Computed values

Compound	Space group	Case	Functional	Remark	Result	observed
VCl2I2	Cmmm, No. 65	cell parameters taken from TaCl2I2	r2SCAN+D3(BJ)	-	highest spin moment of any atom 1.152 μB	-
rhombohedral TiBaO3	-	-1% strain applied along the [0001] axis	GW (G0W0 from PBE)	-	calculated bandgap energy 4.19 eV	TiBaO3 (perovskite): band gap = 3.2 eV (approximate, undoped)
NiCoGeSi	Pm, No. 6	-	PET-OMat-S (machine-learned potential)	-	volume 12.7 Å³ per atom	-
Sb2O5	P21/c, No. 14	-	DFT (LDA)	-	calculated Eg^dir 0.492 eV	-
NiNbMo2	Fm-3m	-	DFT-r2SCAN	without LO-TO splitting	highest-frequency Γ mode without LO–TO splitting 232 cm^-1	-
WTa	Cmmm, No. 65	-	DFT-r2SCAN	-	aggregate shear-wave velocity VS 1.977 km/s; ΘD (elastic) 259.3 K	-
YGaAl4N6	Cm	-	DFT-PBE	doubtful	harmonic average of the effective mass of holes over crystal directions 3.382 m0	-
NbRb3O8	I-42m, No. 121	(100) biaxial strain, ε = -0.5%	DFT-r2SCAN	-	volume 16.6 Å³ per atom	-
ordered PbTe0.75Se0.25	Pm-3m, No. 221	+1% strain applied along the [110] axis	DFT (LDA)	-	strain-induced change in total energy 0.466 meV atom⁻¹; σ (uniaxial, tension positive) 0.517 GPa	-
In2AgAu2	P3m1, No. 156	at a pressure of 4 GPa	PBE+D3(BJ)	-	cell length a 3.007 Å; c lattice constant 24.60 Å; ρ_calc 12.61 g/cm^3; average nearest-neighbour interatomic distance 2.916 Å; minimum first-shell coordination distance d_min of Au 2.827 Å; maximum first-shell Au–neighbour separation r_max 3.017 Å	-
AlGaIn4P6	P3m1, No. 156	-	revTPSS	-	calculated bandgap energy 0.83 eV	-
orthorhombic TaLaO4	-	(001) biaxial strain, ε = -2.4%	DFT-PBE	-	volume 13.7 Å³ per atom	unstrained TaLaO4 (Cmc21): volume = 13.61 Å³/atom (diffraction)
Na2Ca3Te4	P-43m	-	DFT (LDA)	doubtful	harmonic average of the effective mass of holes over crystal directions 8.116 m0	-
Pd2CaSi2	I4/mmm, No. 139	-	DFT-PBEsol	-	volume 17.1 Å³ per atom	-
Bi6Se2Te7	C2/m	-	rev-vdW-DF2	-	volume 33.7 Å³ per atom	-
Ga2In2Se3Te	Cm, No. 8	(100) biaxial strain, ε = +3%	PBE+D3(BJ)	-	cell length a 16.14 Å; b-axis length 4.109 Å; c lattice constant 7.133 Å; ρ_calc 5.210 g/cm^3; average nearest-neighbour interatomic distance 2.579 Å; minimum first-shell coordination distance d_min of Se 2.496 Å	-
Ti2CN	Pmm2, No. 25	+1.6% strain applied along the [010] axis	DFT-PBE	-	near-Fermi-level density of states (DOS, window half-width ≈ 0.2 eV) 0.738 states/eV per atom; average vF 2.258 10⁵ m/s; strain-induced change in total energy 3.189 meV atom⁻¹; σ (uniaxial, tension positive) 5.953 GPa	-
ordered InTe0.5Se0.5	R3m, No. 160	-	PBE0	-	calculated Eg^dir 1.223 eV	-
InBAl2As4	Pm, No. 6	-2.4% strain applied along the [100] axis	DFT-PBEsol	-	harmonic average of the effective mass of holes over crystal directions 0.174 m0	-
ordered Na0.5Li0.5S	P3m1, No. 156	+1.5% biaxial strain in (0001), no Poisson relaxation	DFT-PBEsol	-	calculated bandgap energy 1.20 eV	-
ordered Ta0.5Nb0.5O2	Pmmm, No. 47	-	DFT-PBEsol	-	volume 11.7 Å³ per atom	-
MoNbSe4	P-6m2, No. 187	(0001) biaxial strain, ε = -1.2%	WC	doubtful: the differences between the cells may be largely numerical noise or rounding	near-Fermi-level density of states (DOS, window half-width ≈ 0.2 eV) 0.472 states/eV per atom	-
Zn2HgMgTe4	P-4m2, No. 115	ε = -2.25% along [100], all other strain components zero	DFT-HSE06	-	calculated bandgap energy 1.45 eV	-
InS	-	nanosheet	DFT-r2SCAN	-	conduction band minimum below the vacuum level 4.38 eV	-
3R-GaCuO2	-	-	DFT-r2SCAN	doubtful	harmonic average of the effective mass of holes over crystal directions 1.911 m0	-
In2AlGaO6	R3	-	MACE-MPA-0 (machine-learned potential)	-	volume 11.2 Å³ per atom	-
Sn8S2Se3Te3	Pmm2, No. 25	-	DFT-PBE	-	cell length a 4.347 Å; b-axis length 8.690 Å; c lattice constant 12.57 Å; ρ_calc 5.710 g/cm^3; average nearest-neighbour interatomic distance 2.890 Å; minimum first-shell coordination distance d_min of Te 3.036 Å	-
ordered Ge0.2Si0.8C	P3m1, No. 156	(0001) biaxial strain, ε = +1%	DFT-PBE	-	calculated Eg^dir 2.751 eV	-
AlInGe	P63/mmc, No. 194	-	DFT-PBE	doubtful: it relaxed to a cell whose proportions differ from the given one's by over 8%	near-Fermi-level density of states (DOS, window half-width ≈ 0.2 eV) 0.417 states/eV per atom	-
Ni2PtIrSi4	Pm, No. 6	+2.4% biaxial strain in (100), no Poisson relaxation	DFT-PBEsol	-	average nearest-neighbour interatomic distance 2.367 Å; minimum first-shell coordination distance d_min of Ni 2.313 Å; maximum first-shell Ni–neighbour separation r_max 2.962 Å	-
ordered Ga0.8Al0.2P	Imm2, No. 44	-3.6% biaxial strain in (001), no Poisson relaxation	HSE06@PBE	-	calculated Eg^dir 2.368 eV	-
TiSiO4	F-43m, No. 216	-	PBEsol+U	doubtful	harmonic average of the effective mass of holes over crystal directions 1.651 m0	-